Simulation summary

Crystal & Space group & Case & Functional & Theoretical largest energy gap near the Fermi level [eV] & Theoretical energy gap between occupied and unoccupied states [eV] & net μ$_{spin}$ per cell [μ_B] & Largest atomic spin magnetic moment [μ_B] & lab value \\
\hline
orthorhombic BaHgS$_4$Sn & Ama2, no. 40 & neutral vacancy on the Hg sublattice, 28-atom cell & HSE06 & 1.963 & 0.041 & 2 & 0.394 & undoped BaHgS4Sn (Ama2): band gap 2.77 eV (powder) \\